Computed values

Crystal & Symmetry & Case & Functional & Remark & Result & lab value \\
\hline
POFCl₂ & P2₁/c, monoclinic & at 4 GPa & GW (G0W0@HSE06) & - & calculated minimum direct band gap 9.340 eV & - \\
LiSrAs & P4/nmm & - & PET-MAD-S 1.6 (machine-learned potential) & - & heat of formation -1.21 eV per atom & - \\
Sn₃NbS₈ & P-3m1, trigonal & at 1 GPa & LDA & - & electronic density of states near the Fermi level (within about 0.4 eV) 0.313 states/eV per atom & - \\
BiYLa & Fmmm, orthorhombic & - & HSE06 & - & cell volume per atom 30.9 Å^3/atom & - \\
Ga3Al2N4P & R3m & +0.5% biaxial strain in the (10-10) plane & HSE06 & - & cell volume per atom 12.6 Å^3/atom & - \\
MoMgSrBaO₆ & F-43m, cubic & - & HSE06 & - & cell volume per atom 12.7 Å^3/atom & - \\
IrMn₃Hf₂ & R-3m, rhombohedral & -1% biaxial strain in the (11-20) plane & HSEsol & not the ground state & calculated band gap 0.00 eV & - \\
Pd₅Mg & Cmmm, orthorhombic & - & PET-MAD-S 1.6 (machine-learned potential) & - & lowest Γ-point phonon frequency excluding acoustic modes (imaginary reported as negative) 118.7 1/cm & - \\
AlGaNP & R3m, rhombohedral & - & PBEsol & - & C44 51.90 GPa; VRH Poisson's ratio 0.296; calculated Vickers hardness (empirical relation) 7.809 GPa; longitudinal sound velocity vl (polycrystalline) 6.845 km s⁻¹; polycrystalline shear wave velocity 3.685 km s⁻¹; Debye characteristic temperature from elastic data 491.8 K & - \\
Ta₂Cr₂C₃ & C2/m, monoclinic & +3% biaxial strain in the (010) plane, other dimensions held & r2SCAN & - & lowest Γ-point phonon frequency excluding acoustic modes (imaginary reported as negative) 114.6 1/cm & - \\
Cu₂Rh₄Zr₅Hf & I4mm, tetragonal & - & PET-OMat-S (machine-learned potential) & - & lowest Γ-point phonon frequency excluding acoustic modes (imaginary reported as negative) -33.89 1/cm & - \\
Mo₂PtNbSe₈ & Pmm2, orthorhombic & - & HSE06+D3(BJ) & - & cell volume per atom 19.2 Å^3/atom & - \\
2H-WS₂ & P6₃/mmc, hexagonal & +1.5% biaxial strain in the (0001) plane & rev-vdW-DF2 & - & cell volume per atom 18.4 Å^3/atom & unstrained WS2 (P63/mmc): volume 17.68 Å³/atom (diffraction) \\
Ga₄Ni₃CoGe₄ & I-42m, tetragonal & -1.2% uniaxial strain along [110] & LDA & - & electronic density of states near the Fermi level (within about 0.4 eV) 0.495 states/eV per atom & - \\
TiCu₄Te₂S₂ & Fmm2, orthorhombic & - & BLYP & - & heat of formation -0.48 eV per atom & - \\
ZrIrZnIn & F-43m & +2% uniaxial strain along [110] & PBEsol & - & cell volume per atom 17.1 Å^3/atom & - \\